Simulation summary

formula & space group & case & functional & remark & result & experiment \\
\hline
MoTe₂ & - & 2D sheet & HSE06 & - & calculated widest band gap in the vicinity of the Fermi level 1.766 eV; calculated energy of the lowest unoccupied state relative to the highest occupied state 1.766 eV & - \\
MgN₄Si₂Zn & #4 & - & PBEsol & - & calculated widest band gap in the vicinity of the Fermi level 3.657 eV; calculated energy of the lowest unoccupied state relative to the highest occupied state 3.657 eV & - \\
N₂ScY & #59 & - & r2SCAN & - & calculated widest band gap in the vicinity of the Fermi level 0.463 eV; calculated energy of the lowest unoccupied state relative to the highest occupied state 0.463 eV & - \\
ordered Hf₀.₅Zr₀.₅O₂ & #115 & - & PBE0@PBE & - & calculated widest band gap in the vicinity of the Fermi level 6.990 eV; calculated energy of the lowest unoccupied state relative to the highest occupied state 6.990 eV & - \\
WZ AlAs & - & point defect Si_Al, 12.5% Si doping & mBJ & - & calculated widest band gap in the vicinity of the Fermi level 1.200 eV; calculated energy of the lowest unoccupied state relative to the highest occupied state 0.000 eV & undoped AlAs (F-43m): band gap = 2.13 eV (indirect) \\
WMo3S8 & Pmm2 & - & HSE06@PBE & doubtful: the step to a band edge, which was taken from another method's bands, may not hold here & calculated widest band gap in the vicinity of the Fermi level 1.298 eV; calculated energy of the lowest unoccupied state relative to the highest occupied state 1.298 eV & - \\
epsilon-InSe & P-6m2 & - & PBE0@PBE & - & calculated widest band gap in the vicinity of the Fermi level 1.597 eV; calculated energy of the lowest unoccupied state relative to the highest occupied state 1.597 eV & band gap = 1.31 eV (4 K, near-band-edge photoluminescence peak) \\
C₂SiZr & #186 & point defect Sc_Zr, 25% Sc-doped, at a (0001) biaxial strain of +1% (ordered structure's axes) & B3LYP & - & calculated widest band gap in the vicinity of the Fermi level 1.085 eV; calculated energy of the lowest unoccupied state relative to the highest occupied state 0.570 eV; total spin moment per cell 1 μ_B; maximum local spin moment 0.395 μ_B & - \\